Simulation summary

* CGe3Si3Sn [Pm]: r2SCAN a 7.700 Å, b-axis lattice constant 3.809 Å, lattice parameter c 11.42 Å
* hafnium platinum germanide (HfPtGe) [Pnma]: r2SCAN a 6.636 Å, b-axis lattice constant 3.962 Å, lattice parameter c 7.663 Å, mass density 14.71 g/cm³, average distance from each atom to its closest neighbor 2.590 Å, separation of the closest pair of atoms 2.508 Å; vs observed: a = 6.604, b = 3.952, c = 7.63 Å (X-ray diffraction, on the paper's own axes)
* vanadium molybdenum oxide (VMoO5) [P4/n]: PBEsol a 6.576 Å, lattice parameter c 4.435 Å; vs observed: a = 6.608, c = 4.265 Å
* scrutinyite (O2Pb), cobalt incorporated on the lead sublattice, 1 of 8 replaced: r2SCAN a 4.966 Å, b-axis lattice constant 5.923 Å, lattice parameter c 5.392 Å, ⟨d_NN⟩ (dopant site, 6-fold coordination) 1.990 Å, relative change in volume per atom -3.571 %